compound	symmetry	case	theory	remark	result	experiment
LiCr<sub>3</sub>Co<sub>2</sub>O<sub>8</sub>	R3m, No. 160	-	PBE+U	-	cell volume per atom 10.3 Å^3/atom	-
WMoS<sub>4</sub>	R3m, No. 160	+3% [11-20] uniaxial strain	vdW-DF-C09	-	theoretical minimum direct band gap 1.460 eV	unstrained WMoS4 (alloy, P63/mmc): smallest direct gap 1.92 eV (80 K, reflectance)
HfNbTi<sub>2</sub>Si<sub>4</sub>	Pmmm, No. 47	-	GGA-PBEsol	-	ΔE<sub>f</sub> -0.53 eV per atom	-
GeSiO<sub>4</sub>	I4<sub>1</sub>md, No. 109	+1% [110] uniaxial strain	GGA-PBEsol	-	hole eff. mass (directional harmonic avg.) 1.257 m₀; strain energy per atom 0.527 meV/atom; stress along the uniaxial loading direction (positive for tension) 2.267 GPa	-
ZrHfP<sub>2</sub>Cl<sub>2</sub>	-	two-dimensional structure	r²SCAN	-	theoretical bandgap 2.39 eV	-
BaCaTi<sub>2</sub>O<sub>6</sub>	Imm2, No. 44	-	WC	doubtful: it includes the strain energy of another functional's geometry	ΔE<sub>f</sub> -3.18 eV per atom	-
Ti2Si3C5	P3m1	-	MACE-MPA-0 (machine-learned potential)	-	ΔE<sub>f</sub> -0.17 eV per atom	-
CrTaS<sub>2</sub>Se<sub>2</sub>	P3m1, No. 156	-	r²SCAN+rVV10	-	cell volume per atom 19.3 Å^3/atom	-